SnSe in P63mc was studied in MACE-MPA-0 (machine-learned potential) (remark: doubtful), where its ΔE relative to I4/mmm equals 115.6 meV per atom.
W₂Co₃Al₃ in P4mm was studied in DFT (PBEsol), where its average volume per atom equals 12.9 A^3/atom.
BeCaO2 in I-42d was studied in r2SCAN meta-GGA, where its harmonic mean of the directional hole effective masses equals 1.330 mₑ, its G_Hill equals 56.17 GPa, its E_Hill equals 148.2 GPa, its elastic stiffness coefficient c11 equals 311.3 GPa and its elastic stiffness coefficient c12 equals 97.60 GPa.
Within DFT (PBEsol), bismuth dioxide in C2/c (under biaxial strain of +3% in the (100) plane) is found to have an average volume per atom of 14.7 A^3/atom. Experimentally, unstrained BiO2 (C2/c) has a volume of 13.98 Å³/atom (diffraction).
FeNi₄Zn₃ in P4/mmm was studied in DFT (PBEsol) (remark: without LO-TO splitting), where its highest-frequency Γ mode without LO–TO splitting equals 287 cm⁻¹.
Cs2LiVI6 in P-3m1 (+3% uniaxial strain along [0001]) was studied in WC, where its density of states within about 0.2 eV of the Fermi energy equals 0.711 states/eV per atom, its spin polarization ratio near the Fermi energy equals 100 % and its maximum atom-resolved spin moment equals 1.883 Bohr magnetons.
Within HSE06 hybrid DFT, Cd₃MgO in Pm3̄m is found to have an E_f of -0.07 eV/atom.
tetragonal YC2 in I4/mmm (+2% uniaxial strain along [110]) was studied in r2SCAN meta-GGA, where its mean transverse strain ε_trans equals -0.259 %.
Within DSH, Ta2O5 in Cmmm (+5.4% shear strain between [001] and [100]) is found to have a computed smallest valence-to-conduction band gap at the same k-point of 5.173 eV. As measured, unstrained Ta2O5 (Amm2) has a band gap of 4.0 eV (powder, diffuse reflectance).
Within rVV10, Pd2TeSeO6 in Cm (+1% uniaxial strain along [010]) (remark: doubtful) is found to have a CBM effective mass of 1.04 mₑ.
VSn₂PtS₈ in P3̄m1 (spin-paired calculation) was studied in rev-vdW-DF2, where its average volume per atom equals 20.5 A^3/atom.
Ca2Mg3Cu2 in C2/m was studied in PET-OMat-S (machine-learned potential), where its bulk modulus B0 equals 38 GPa.
ordered Hf₀.₅Zr₀.₅VS₂Se₂ in C2/m was studied in rev-vdW-DF2, where its computed bandgap equals 0.00 eV.
Within MACE-MPA-0 (machine-learned potential), CoNiInSb in Pmma (+1.5% biaxial strain in the (100) plane) is found to have a strain energy Es of 3.493 meV per atom and an average in-plane stress (tensile positive) of 2.118 GPa.
Within HSE06 hybrid DFT, Co₄AgFe in Pmm2 is found to have a magnetization M of 1.79 μB per atom.
Sr4TaVN2O6 in Amm2 was studied in DFT (PBEsol) (remark: doubtful), where its CBM effective mass equals 0.97 mₑ.